DFT results

## defect chalcopyrite HgIn2Te4 (I-4)
SevenNet-0+D3(BJ) (machine-learned potential) results
heat of formation: -0.3 eV atom⁻¹

## LuFe2CoC (P4/mmm), on the lattice of ScFe2CoC
PBEsol results
c13: 138.1 GPa
c33: 429.4 GPa
c44: 123.0 GPa
largest single-site spin moment (m_max): 0.144 Bohr magnetons
Poisson's ratio (Voigt–Reuss–Hill average): 0.268
polycrystalline longitudinal elastic wave velocity v_l: 6.347 km/s

## Li2CdGeSe2Te2 (Ama2)
PET-OMAD-S+D3(BJ) (machine-learned potential) results
heat of formation: -0.4 eV atom⁻¹

## ZrTiSi (I4/mmm)
PET-OMat-S (machine-learned potential) results
c44: 78.19 GPa
Poisson's ratio (Voigt–Reuss–Hill average): 0.278

## AgCo2Cu2Al5 (C2/m)
MACE-MPA-0 (machine-learned potential) results
bulk modulus B: 125 GPa

## L12 lanthanum tristannide
LDA (VWN) results
remark: doubtful
density of states N(E) averaged over approximately E_F ± 0.2 eV: 0.603 states/eV per atom

## CdPb2S6Sn3 (C2/m), -3% uniaxial strain along [100]
PBEsol results
calculated band gap E_g: 0.0 eV

## As2F12Pd (P-1)
r²SCAN+rVV10 results
unit cell dimension a: 4.993 Å
b lattice parameter: 5.045 Å
c-axis length: 8.230 Å
crystallographic density D_x: 4.294 g cm⁻³
mean nearest-neighbor separation: 1.769 Å
experiment: a = 5.009, b = 5.383, c = 8.649 Å (single crystal, single-crystal diffraction, on the paper's own axes)

## C16H22Br6F2Sb2Sn (P-1)
r²SCAN+D3(BJ) results
conduction-band effective mass: 2.17 m_e

## Ir3Fe (Cmcm), +2% biaxial strain in the (001) plane
r2SCAN results
total magnetic moment per atom: 0.0 μB/atom

## Cr2O8PbSr (I-4m2)
WC results
calculated band gap E_g: 2.7 eV

## InNiPtRu (F-43m)
LDA results
density of states N(E) averaged over approximately E_F ± 0.2 eV: 1.529 states/eV per atom
mean Fermi velocity ⟨v_F⟩: 1.508 10⁵ m/s
spin polarization near the Fermi level: -15.38 %
largest single-site spin moment (m_max): 0.535 Bohr magnetons